{"formula": "fluorite-type CoF2", "xc": "r2SCAN+U", "remark": "without LO-TO splitting", "highest phonon wavenumber at q = 0 (without LO–TO splitting) [cm-1]": 386}
{"formula": "tetragonal Ga2AuAgSe4", "sg": "I-4", "xc": "r2SCAN+rVV10", "remark": "has imaginary modes; without LO-TO splitting", "highest phonon wavenumber at q = 0 (without LO–TO splitting) [cm-1]": 244}
{"formula": "monoclinic FeSr2F6", "sg": "P21/c", "xc": "r2SCAN+U", "remark": "without LO-TO splitting", "highest phonon wavenumber at q = 0 (without LO–TO splitting) [cm-1]": 460}
{"formula": "SrCaMnSe3", "sg": "Cmcm", "xc": "r2SCAN+rVV10", "remark": "without LO-TO splitting", "highest phonon wavenumber at q = 0 (without LO–TO splitting) [cm-1]": 257}
{"formula": "Ag2SiP2", "sg": "I-42d", "xc": "r²SCAN", "remark": "without LO-TO splitting", "highest phonon wavenumber at q = 0 (without LO–TO splitting) [cm-1]": 509}
{"formula": "tetragonal Ca2BaSbAs", "sg": "P4mm", "xc": "r2SCAN+rVV10", "remark": "without LO-TO splitting", "highest phonon wavenumber at q = 0 (without LO–TO splitting) [cm-1]": 273}
{"formula": "SrCuSbOSe2", "sg": "P21/m", "xc": "r²SCAN", "remark": "without LO-TO splitting", "highest phonon wavenumber at q = 0 (without LO–TO splitting) [cm-1]": 629}
{"formula": "monoclinic K3TmP2O8", "sg": "P21/m", "xc": "r²SCAN", "remark": "without LO-TO splitting", "highest phonon wavenumber at q = 0 (without LO–TO splitting) [cm-1]": 1115}
{"formula": "BaSrPtO3", "sg": "C2/m", "xc": "r²SCAN", "remark": "without LO-TO splitting", "highest phonon wavenumber at q = 0 (without LO–TO splitting) [cm-1]": 596}
{"formula": "triclinic HgTeO3", "sg": "P-1", "xc": "r²SCAN", "remark": "without LO-TO splitting", "highest phonon wavenumber at q = 0 (without LO–TO splitting) [cm-1]": 726}
{"formula": "monoclinic AuBS2", "sg": "C2/c", "xc": "r2SCAN+rVV10", "remark": "without LO-TO splitting", "highest phonon wavenumber at q = 0 (without LO–TO splitting) [cm-1]": 809}
{"formula": "Na5Eu4Si4O16F", "sg": "I-4", "xc": "r²SCAN", "remark": "without LO-TO splitting", "highest phonon wavenumber at q = 0 (without LO–TO splitting) [cm-1]": 959}
{"formula": "monoclinic SnSb3P4O16", "sg": "Pm", "xc": "r²SCAN", "remark": "has imaginary modes; without LO-TO splitting", "highest phonon wavenumber at q = 0 (without LO–TO splitting) [cm-1]": 1134}
{"formula": "cubic AlRhTiMg", "sg": "F-43m", "xc": "r²SCAN", "remark": "without LO-TO splitting", "highest phonon wavenumber at q = 0 (without LO–TO splitting) [cm-1]": 369}
{"formula": "tetragonal GaCd2AgS4", "sg": "I-42m", "xc": "r²SCAN", "remark": "without LO-TO splitting", "highest phonon wavenumber at q = 0 (without LO–TO splitting) [cm-1]": 338}
{"formula": "1T-SnSeS", "xc": "r2SCAN+rVV10", "remark": "without LO-TO splitting", "highest phonon wavenumber at q = 0 (without LO–TO splitting) [cm-1]": 318}
{"formula": "monoclinic In2MnBiS6", "sg": "P21/m", "xc": "r2SCAN+rVV10", "remark": "without LO-TO splitting", "highest phonon wavenumber at q = 0 (without LO–TO splitting) [cm-1]": 393}
{"formula": "monoclinic Pb2LiB5O10", "sg": "P21/m", "xc": "r²SCAN", "remark": "without LO-TO splitting", "highest phonon wavenumber at q = 0 (without LO–TO splitting) [cm-1]": 1421}
{"formula": "orthorhombic SnAlBa2S5", "sg": "Cmc21", "xc": "r2SCAN+rVV10", "remark": "has imaginary modes; without LO-TO splitting", "highest phonon wavenumber at q = 0 (without LO–TO splitting) [cm-1]": 480}
{"formula": "hexagonal PbS", "sg": "P63mc", "experiment": "PbS (Fm-3m): highest zone-centre phonon = 65 cm⁻¹ (at 300 K)", "xc": "r2SCAN+rVV10", "remark": "without LO-TO splitting", "highest phonon wavenumber at q = 0 (without LO–TO splitting) [cm-1]": 248}
{"formula": "IrSe2F", "sg": "C2/m", "xc": "r²SCAN", "remark": "without LO-TO splitting", "highest phonon wavenumber at q = 0 (without LO–TO splitting) [cm-1]": 386}
{"formula": "phosphosiderite (FePO4·2H2O)", "xc": "r2SCAN+U", "remark": "without LO-TO splitting", "highest phonon wavenumber at q = 0 (without LO–TO splitting) [cm-1]": 3531}
{"formula": "tetragonal NiGe3P4", "sg": "I-42m", "xc": "r²SCAN", "remark": "without LO-TO splitting", "highest phonon wavenumber at q = 0 (without LO–TO splitting) [cm-1]": 394}
{"formula": "monoclinic AsTeO5", "sg": "C2/c", "xc": "r²SCAN", "remark": "has imaginary modes; without LO-TO splitting", "highest phonon wavenumber at q = 0 (without LO–TO splitting) [cm-1]": 824}